Calculated properties

When YSc2ZnN (space group P4/mmm) is calculated with HISS, the atomic volume is 18.5 Å³ per atom. When HfZrSn2As2 (space group No. 99) is calculated with DFT-PBEsol, the DOS within ~0.2 eV of EF is 0.418 states/eV per atom. When NiCo2HfO6 (space group R3) (+1.6% biaxial strain in the (0001) plane) is calculated with MACE-MPA-0 (machine-learned potential), the strain energy is 4.367 meV per atom and the average of the two in-plane principal stresses (tension taken as positive) is 4.142 GPa. When MnP-type molybdenum monoarsenide (+2% biaxial strain in the (001) plane, other dimensions held) is calculated with DFT-HSE06, the theoretical E_gap is 0.00 eV. We ran WC on Ge2Sn2STe3 (space group No. 123) and found that its atomic volume is 27.5 Å³ per atom. We ran optB88-vdW on GeO2 (germanium(IV) oxide) (space group No. 141) and found that its theoretical E_gap is 1.86 eV. Experimentally, GeO2 (rutile, P42/mnm) has a band gap of 4.68 eV. We ran SOGGA on C4H5N3O2 (space group No. 1) (+1% uniaxial strain along [010]) and found that its theoretical Eg^dir is 2.353 eV. We ran HSE06+D3(BJ) on W2VSnS8 (space group Imm2) (-0.75% biaxial strain in the (010) plane) and found that its atomic volume is 17.6 Å³ per atom. When NbW5Mo (space group No. 42) (+2% biaxial strain in the (010) plane, other dimensions held) is calculated with DFT-r2SCAN, the DOS within ~0.2 eV of EF is 0.413 states/eV per atom and the average of the two in-plane principal stresses (tension taken as positive) is 11.98 GPa. We ran DFT-r2SCAN on Ga2AlAsSe3 (space group No. 8) and found that its hole effective mass (harmonic mean over directions) is 0.743 mₑ. When Co5Cu3 (space group No. 166) (+2.25% biaxial strain in the (0001) plane, other dimensions held) is calculated with EAM (force field), the strain energy is 12.13 meV per atom and the average of the two in-plane principal stresses (tension taken as positive) is 6.927 GPa. We ran DFT-r2SCAN on Ti2TaAl3 (space group No. 65) (-3.6% uniaxial strain along [100], other dimensions held) and found that its mean nearest-neighbour (NN) spacing is 2.760 Å, its minimum first-shell distance around Ta is 2.764 Å and its maximum first-shell Ta–neighbour separation r_max is 2.856 Å. When TaCoNiGa (space group P4/nmm) is calculated with DFT-PBEsol, the volumetric mass density is 11.97 g/cm3 and the mean nearest-neighbour (NN) spacing is 2.543 Å. We ran DFT-PBEsol on SrCaAu2Sn2 (space group No. 164) and found that its atomic volume is 24.7 Å³ per atom. When KNiO6I (space group P312) is calculated with DFT-PBEsol, the atomic volume is 14.4 Å³ per atom. When Bi2SbAsS6Se2 (space group No. 1) (on the lattice of In2SbAsS6Se2) is calculated with DFT-PBEsol (remark: doubtful), the electron effective mass m* is 1.01 mₑ. When C26H26S2 (space group P-1) is calculated with HSE06+D3(BJ) (remark: doubtful: the cell isn't fully relaxed), the electron effective mass m* is 3.23 mₑ. When Zr3NiO (space group Cmcm) (-1% biaxial strain in the (001) plane) is calculated with DFT-r2SCAN, the theoretical E_gap is 0.00 eV. We ran DFT-PBEsol on SrCaCu4O6 (space group No. 11) and found that its Debye temperature from elastic wave velocities is 303.0 K. We ran DFT (LDA) on Ir4Pt5 (space group No. 139) (on the lattice of Co4Pt5) and found that its DOS within ~0.2 eV of EF is 1.165 states/eV per atom. When InGaZnO4 (indium gallium zinc oxide) (space group No. 160) (+3% biaxial strain in the (11-20) plane, other dimensions held) is calculated with DFT-PBEsol, the electron effective mass m* is 0.16 mₑ. In the lab, unstrained InGaZnO4 (amorphous) shows an electron mass of 0.34 m_e. We ran DFT-PBEsol on Y2Ge2Te7 (space group C2/m) and found that its atomic volume is 34.0 Å³ per atom. When Pt2FeCo (space group Imm2) is calculated with DFT-HSE06 (remark: doubtful: it includes the strain energy of another functional's geometry), the formation energy from the elements is -0.35 eV per atom. When Nb3MoN4 (space group No. 187) (+1% biaxial strain in the (0001) plane) is calculated with DFT-r2SCAN, the out-of-plane strain normal to (0001) is -0.557 %. When cinnabar mercury(II) telluride (-3.6% uniaxial strain along [0001], other dimensions held) is calculated with DFT-HSE06, the theoretical Eg^dir is 1.163 eV, the median photon energy of the optical transitions is 3.547 eV, the strain energy is 4.328 meV per atom and the uniaxial stress σ (positive in tension) is -1.205 GPa. As measured, unstrained HgTe (F-43m) has a band gap of 0 eV (a semimetal, at an unstated temperature). We ran DFT-PBEsol on Al5P2AsSb2 (space group No. 44) and found that its theoretical Eg^dir is 0.781 eV. When MgCd2Ni2O5 (space group No. 8) is calculated with DFT-PBEsol, the formation energy from the elements is -1.12 eV per atom. We ran OFR2 on NbS2 (space group R-3m) (+4.5% uniaxial strain along [1-100], other dimensions held) and found that its DOS within ~0.2 eV of EF is 0.682 states/eV per atom and its Fermi velocity averaged over the Fermi surface is 3.981 10⁵ m/s. We ran DFT-HSE06 on Ag3Pd2Sn (space group No. 5) (at 2.5 GPa) and found that its DOS within ~0.2 eV of EF is 0.278 states/eV per atom. We ran DFT-PBEsol on LuCu3P2 (space group P-3m1) and found that its bulk modulus is 131 GPa. We ran DFT-PBEsol on Na2ScInCl6 (space group No. 146) (R3 order with 25% unlike pairs) and found that its relative energy vs. the R3 ordering with 100% heteroatomic pairs is -2.782 meV per atom. We ran DFT-r2SCAN on SrCu2O3 (space group No. 59) (at 10 GPa) and found that its DOS within ~0.4 eV of EF is 0.290 states/eV per atom.